Q: What does r2SCAN+rVV10 shifted to the HSE06 gap give for C3H6AuIN2S [P21/c]?
A: The refractive index at 38° from [001] at a wavelength of 589 nm is 2.05, the refractive index n along [010] at λ = 589 nm is 2.14 and the refractive index for 589 nm light polarised at an angle of 28° to the a-axis is 2.21.

Q: What does r2SCAN+rVV10 shifted to the HSE06 gap give for U(C2O4)2·2H2O [C2/c]?
A: The n(589 nm) nearly ⊥ bc is 1.59, the refractive index n along [010] at λ = 589 nm is 1.74 and the refractive index at 4° from [001] at a wavelength of 589 nm is 1.78.

Q: What does r2SCAN shifted to the HSE06 gap give for lanthanum copper aluminum oxide (La3CuAl2O9) [No. 164]?
A: The refractive index for 589 nm light polarised normal to the c axis is 2.38 and the real part of the refractive index for E ∥ c at 589 nm is 2.31.

Q: What does r2SCAN+rVV10 shifted to the HSE06 gap give for KGdGeSe4 [P21]?
A: The RI (λ = 589 nm, ⊥ ab plane) is 2.46, the refractive index n along [010] at λ = 589 nm is 2.64 and the index of refraction along a at a wavelength of 589 nm is 2.66.

Q: What does r2SCAN shifted to the HSE06 gap give for calcium scandium oxide (CaSc2O4) [No. 62]?
A: The index of refraction along a at a wavelength of 589 nm is 1.98, the refractive index n along [010] at λ = 589 nm is 2.03 and the real part of the refractive index for E ∥ c at 589 nm is 2.01.

Q: What does r2SCAN shifted to the HSE06 gap+SOC give for K2IF [No. 129]?
A: The refractive index for 589 nm light polarised normal to the c axis is 1.68 and the real part of the refractive index for E ∥ c at 589 nm is 1.66.

Q: What does r2SCAN shifted to the HSE06 gap give for gadolinium uranium sulfide (Gd2US5) [No. 62]?
A: The index of refraction along a at a wavelength of 589 nm is 2.94, the refractive index n along [010] at λ = 589 nm is 2.95 and the real part of the refractive index for E ∥ c at 589 nm is 3.01.

Task: estimate the r2SCAN shifted to the HSE06 gap result for Rb2(HF)(BF4)F [No. 8].
Answer: refractive index for 589 nm light polarised at an angle of 12° to the a-axis 1.37, refractive index n along [010] at λ = 589 nm 1.37 and refractive index at 23° from [001] at a wavelength of 589 nm 1.39

Q: What does r2SCAN shifted to the HSE06 gap give for Li2AgSbS4 [No. 82]?
A: The refractive index for 589 nm light polarised normal to the c axis is 2.41 and the real part of the refractive index for E ∥ c at 589 nm is 2.53.

In experiments on SrAl2Si2O8 (C2/c), the refractive index is 1.5741 (at 589 nm, least principal value, immersion).
Task: estimate the r2SCAN shifted to the HSE06 gap result for Sr-celsian (SrAl2Si2O8) [No. 15].
Answer: refractive index for 589 nm light polarised at an angle of 35° to the a-axis 1.56, refractive index n along [010] at λ = 589 nm 1.57 and refractive index at 25° from [001] at a wavelength of 589 nm 1.58

Q: What does r2SCAN shifted to the HSE06 gap give for cadmium zinc oxide (CdZn3O4) [No. 31]?
A: The index of refraction along a at a wavelength of 589 nm is 2.37, the refractive index n along [010] at λ = 589 nm is 2.37 and the real part of the refractive index for E ∥ c at 589 nm is 2.41.

Task: estimate the r2SCAN+U+rVV10 shifted to the HSE06 gap result for Cs2CuMnI6 [I4/mmm].
Answer: refractive index for 589 nm light polarised normal to the c axis 1.61 and real part of the refractive index for E ∥ c at 589 nm 2.04

Q: What does r2SCAN shifted to the HSE06 gap+SOC give for lanthanum bismuth oxide (La3BiO6) [No. 148]?
A: The refractive index for 589 nm light polarised normal to the c axis is 2.20 and the real part of the refractive index for E ∥ c at 589 nm is 2.16.

Q: What does r2SCAN shifted to the HSE06 gap give for potassium thallium osmium fluoride (KTlOsF6) [No. 5]?
A: The refractive index for 589 nm light polarised at an angle of 30° to the a-axis is 1.60, the refractive index at 28° from [001] at a wavelength of 589 nm is 1.60 and the refractive index n along [010] at λ = 589 nm is 1.62.

Q: What does r2SCAN+rVV10 shifted to the HSE06 gap give for C10H11NO2S [P-1]?
A: The real part of the refractive index at 589 nm with the electric field 29° off the b axis is 1.56, the refractive index for 589 nm light polarised at an angle of 32° to the a-axis is 1.89 and the refractive index at 27° from [001] at a wavelength of 589 nm is 2.36.

Q: What does r2SCAN+rVV10 shifted to the HSE06 gap give for C10H16Ag2I4N4 [No. 2]?
A: The refractive index for 589 nm light polarised at an angle of 35° to the a-axis is 1.85, the real part of the refractive index at 589 nm with the electric field 54° off the b axis is 1.95 and the real part of the refractive index for E ∥ c at 589 nm is 1.99.